First-principles data

formula	symmetry	system	theory	result	measured
PtAu	R-3m	neutral Au vacancy, 32-atom cell	DFT (PBEsol)	density of states within about 0.4 eV of the Fermi level 0.748 states/eV per atom	-
hexagonal NaSnN	#186	-	DFT (PBEsol)	volume 17.3 Å³ per atom	volume 17.44 Å³/atom (220 K, diffraction)
hexagonal ordered Hg0.5Zn0.5S	#186	-	HSE06@PBE	calculated widest gap near the Fermi level 1.408 eV; calculated gap between filled and empty levels 1.408 eV	-
orthorhombic Hf3WO8	#65	(100) surface plane, 10.2 Å slab	DFT-LDA	density of states within about 0.2 eV of the Fermi level 0.664 states/eV per atom	-